When layered perovskite Sr2RuO4 is calculated with revPBE, the Ru spin magnetic moment m_s is 0.61 μ_B.

When Ba4Ru3O10 [No. 64] is calculated with r2SCAN+rVV10, the Ru spin magnetic moment m_s is 1.06 μ_B. In experiments on it, the ordered moment is 1 μB (for Ru, roughly, the largest, on the Ru at the trimers' ends).

When B2 RuGa is calculated with HSE06+D3, the Ru spin magnetic moment m_s is 0.21 μ_B.